DFT results

- Pb3Sn2HgS6 (C2/m), on the lattice of Pb3Sn2HgSe6: PBEsol calculated band gap 0.40 eV
- Zn₂In₂As₂SeS (Pm), applied [100]–[010] shear of +1.12%: HSE06 calculated band gap 0.96 eV
- CuIr7 (Fm-3m), -3% biaxial strain in the (001) plane, other dimensions held: HISS+SOC calculated band gap 0.00 eV
- Co5Ge (P-3m1), at 2.5 GPa: HSE06 calculated band gap 0.00 eV
- Y₂Zr₂Se₃S₃ (Pm): r²SCAN+SOC calculated band gap 0.00 eV
- ScPO₄ (Cmcm): DD-RSH-CAM calculated band gap 7.75 eV; vs lab value: ScPO4 (I41/amd): optical gap 7.5 eV (powder, exciton peak in VUV luminescence excitation spectrum)
- SnPt₄S₁₀ (C2/m), at 3 GPa: HSE06+D3(BJ) calculated band gap 0.95 eV
- MnCoZn₄ (Immm), in the unit cell of MnRuZn₄: HSE12 calculated band gap 0.00 eV
- Sn₂Ge₅S₇ (R3̄m): sX-LDA calculated band gap 0.00 eV
- PbTa₅C₃Ge₃ (P3m1): PBEsol calculated band gap 0.00 eV
- Ti3Sn (Pm-3m), +3.38% shear strain between [110] and [001]: LDA calculated band gap 0.00 eV
- 2H delafossite AgAlO₂, applied [0001]–[112̄0] shear of +6.75%: r2SCAN calculated band gap 1.90 eV; vs lab value: unstrained AgAlO2 (β, cristobalite type): band gap 2.83 eV
- Ta₄Mo₃Ir (Pmmm), +2.4% (001) biaxial strain: HSE06 calculated band gap 0.00 eV
- YCoZn₄ (F4̄3m): PBE0 calculated band gap 0.56 eV
- Fe2PtCu8 (C2/m): TM calculated band gap 0.00 eV
- C₂₂Cl₁₄ (C2/m): ωB97X calculated band gap 6.69 eV
- Li2HgSnS2Te2 (Ama2): PBEsol+D3 calculated band gap 0.00 eV
- CSe₂ (P4₂/mnm): rVV10 calculated band gap 1.92 eV
- CsGdSeS (P2/m): HSE06 calculated band gap 2.53 eV
- BN (F4̄3m), +1% (111) biaxial strain: PBEsol calculated band gap 4.22 eV; vs lab value: unstrained BN (cubic, F-43m): band gap 6.0 eV
- alpha-TeO2 (P41212): LAK calculated band gap 3.55 eV; vs lab value: optical gap 3.75 eV (α)
- ZrAgGa (P63/mmc), on the lattice of ZrCuGa: HSE06 calculated band gap 0.00 eV
- V₄Al₂₃ (P6₃/mmc): r2SCAN calculated band gap 0.00 eV
- TiZr₆Bi (R3̄): HSE06 calculated band gap 0.00 eV